Simulation summary

DFT-LDA gives CuZnO2 (P-4m2) (+3% biaxial strain in the (001) plane) a calculated electronic band gap of 0.00 eV. DFT (PBEsol) predicts that Ti2PdPtGeSi (Pmm2) has a calculated electronic band gap of 0.89 eV. rSCAN gives an isolated sheet of CdSe a calculated electronic band gap of 1.62 eV. hybrid DFT (HSE06) gives an isolated sheet of SnSiSSe3 (+2.4% biaxial strain in its plane) a calculated electronic band gap of 0.74 eV. In the lab, unstrained SrRuO3 (Pnma) shows a band gap of 0 eV (a metal, no gap). RPBE predicts that SrRuO3 (I4/mcm) (+2% biaxial strain in the (001) plane) has a calculated electronic band gap of 0.00 eV. vdW-DF predicts that ordered Sn0.25Si0.75O2 (P2/m) (-1.5% uniaxial strain along [001]) has a calculated electronic band gap of 3.10 eV. GW (G0W0 from PBE) predicts that AgTaO3 (Pm-3m) has a calculated electronic band gap of 2.67 eV. DFT (PBEsol) gives ScBN2 (P3m1) (on the lattice of AlBN2) a calculated electronic band gap of 1.83 eV. In experiments on unstrained GaP0.5As0.5 (alloy, F-43m), the band gap is 2.05 eV. DFT (PBE) predicts that CuAu-ordered GaP0.5As0.5 (+1.6% biaxial strain in the (001) plane) has a calculated electronic band gap of 0.60 eV. HSE06@PBE predicts that ordered CaBr1.5Cl0.5 (Pm) (-1.2% uniaxial strain along [001]) has a calculated electronic band gap of 5.94 eV. HSE06@PBE predicts that ordered Hf0.5Zr0.5O2 (Cmmm) (+3% uniaxial strain along [100]) has a calculated electronic band gap of 5.47 eV. vdW-DF-C09 predicts that α-NbPd3 (+1.6% biaxial strain in the (100) plane) has a calculated electronic band gap of 0.00 eV. HSEsol gives an isolated sheet of InI (-1.6% biaxial strain in its plane) a calculated electronic band gap of 2.54 eV. When SrPd2As2 (I4/mmm) is measured, the band gap is 0 eV (a metal, no gap). RPBE predicts that SrPd2As2 (I4/mmm) has a calculated electronic band gap of 0.00 eV. hybrid DFT (HSE06) predicts that ScTaO4 (I-4m2) has a calculated electronic band gap of 4.16 eV. DFT-LDA gives MgZn3Sb2S (P4/mmm) a calculated electronic band gap of 0.00 eV.